Simulation summary

According to HSE06 hybrid DFT, GeI2 (R-3m) has a calculated minimum direct energy gap of 2.69 eV. When GeI2 (P-3m1) is measured, the band gap is 2.59 eV (optical measurement).

According to r²SCAN, for the best-conducting or the mean polarisation, Th4Be3C5 (thorium beryllium carbide) (Pmm2, #25) has an energy of the lowest-lying plasmon mode for the most conducting or the mean polarization of 15.91 eV.

According to r2SCAN meta-GGA, Ba2Sr3Zn7 (P-62m) has a calculated bandgap energy of 0.00 eV.

According to r²SCAN+rVV10, KSe (P63/mmc) has a density ρ of 2.97 g/cm^3, an E_compound − E_competing phases of -18 meV/atom and a cohesive energy E_c of 2.92 eV per atom.